{"compound": "In2ZnSe4", "space_group": "No. 227", "method": "r2SCAN+rVV10 shifted to the HSE06 gap", "refractive index at long wavelengths": 2.82, "electronic permittivity": 7.94, "refractive index at 589 nm": 3.09, "onset of direct absorption at 1 per μm [eV]": 1.59, "computed onset above band gap [eV]": 0.40, "onset of direct absorption at 10 per μm [eV]": 2.98, "experimental value": "In2ZnSe4 (I-4): electronic permittivity 6.84 (film, nanostructure, transmittance and reflectance)"}
{"compound": "CaGeO3", "space_group": "No. 15", "method": "r2SCAN shifted to the HSE06 gap", "refractive index at long wavelengths": 1.71, "electronic permittivity": 2.93, "refractive index at 589 nm": 1.73, "birefringence at long wavelengths": 0.095, "birefringence at 589 nm": 0.101, "Abbe number": 48}
{"compound": "Cd2HgS3", "space_group": "No. 9", "method": "r2SCAN+rVV10 shifted to the HSE06 gap", "refractive index at long wavelengths": 2.47, "electronic permittivity": 6.10, "refractive index at 589 nm": 2.65, "birefringence at long wavelengths": 0.007, "birefringence at 589 nm": 0.011, "onset of direct absorption at 1 per μm [eV]": 1.54}
{"compound": "CrRb6F12", "space_group": "No. 2", "method": "r2SCAN shifted to the HSE06 gap", "refractive index at long wavelengths": 1.47, "electronic permittivity": 2.15, "refractive index at 589 nm": 1.49, "birefringence at long wavelengths": 0.084, "birefringence at 589 nm": 0.103, "onset of direct absorption at 1 per μm [eV]": 2.94}
{"compound": "H2TeO4", "space_group": "P21/c", "method": "r2SCAN+rVV10 shifted to the HSE06 gap", "refractive index at long wavelengths": 1.84, "electronic permittivity": 3.38, "refractive index at 589 nm": 1.87, "birefringence at long wavelengths": 0.062, "birefringence at 589 nm": 0.069, "Abbe number": 36}
{"compound": "Rb3NpP2O8", "space_group": "No. 12", "method": "r2SCAN shifted to the HSE06 gap", "refractive index at long wavelengths": 1.64, "electronic permittivity": 2.69, "refractive index at 589 nm": 1.66, "birefringence at long wavelengths": 0.026, "birefringence at 589 nm": 0.035, "Abbe number": 46}
{"compound": "CuBiFr2Cl6", "space_group": "No. 225", "method": "r2SCAN shifted to the HSE06 gap + spin-orbit coupling", "refractive index at long wavelengths": 2.24, "electronic permittivity": 5.03, "refractive index at 589 nm": 2.64, "onset of direct absorption at 1 per μm [eV]": 2.37, "computed onset above band gap [eV]": 0.62, "onset of direct absorption at 10 per μm [eV]": 2.55}
{"compound": "PaMnSbO6", "space_group": "No. 163", "method": "r2SCAN+U shifted to the HSE06 gap", "refractive index at long wavelengths": 2.00, "electronic permittivity": 4.00, "refractive index at 589 nm": 2.05, "birefringence at long wavelengths": 0.148, "birefringence at 589 nm": 0.157, "Abbe number": 31}